[r2SCAN meta-GGA] Co2VSe4 (C2/m, no. 12): second-order elastic constant C44 = 48.9 GPa, second-order elastic constant C55 = 47.6 GPa, second-order elastic constant C66 = 56.2 GPa, second-order elastic constant C15 = -9.4 GPa, second-order elastic constant C25 = -0.3 GPa, second-order elastic constant C35 = 4.6 GPa
[r2SCAN meta-GGA] Na5TcO4F2 (Amm2, no. 38): magnetization M = 0.00 μB per atom
[r2SCAN meta-GGA] Ca2AuSn (P4/mmm, no. 123): Ca 3d projected DOS at the Fermi level (states/eV per Ca atom) = 0.24, Au 5d projected DOS at the Fermi level (states/eV per Au atom) = 0.054, Sn 5s projected DOS at the Fermi level (states/eV per Sn atom) = 0.038, Sn 5p projected DOS at the Fermi level (states/eV per Sn atom) = 0.62
[r2SCAN meta-GGA] CsK2OsO4 (I-4m2, no. 119): n(O 2p) per atom summed over filled states = 4.9, occupied O 2p band centre relative to the VBM = -3.70 eV
[r2SCAN meta-GGA] AcRu2Si2 (I4/mmm, no. 139): ⟨q_Bader⟩(Ac) = 1.74 e, ⟨q_Bader⟩(Ru) = -1.04 e, ⟨q_Bader⟩(Si) = 0.17 e
[r2SCAN meta-GGA] Ba2AgOsO6 (I4/m, no. 87): abs(m_spin) on Os (SOC) = 0.38 Bohr magnetons
[r2SCAN meta-GGA] TiTaGaC (P-6m2): second-order elastic constant C11 = 350 GPa, second-order elastic constant C12 = 99.2 GPa, second-order elastic constant C13 = 112 GPa, second-order elastic constant C33 = 301 GPa, second-order elastic constant C44 = 136 GPa
[HSE06 hybrid DFT] NaMnPO4 (Cmcm, no. 63): computed E_gap = 5.07 eV [observed: NaMnPO4 (Pnma): band gap 5.18 eV (powder, UV-vis absorption)]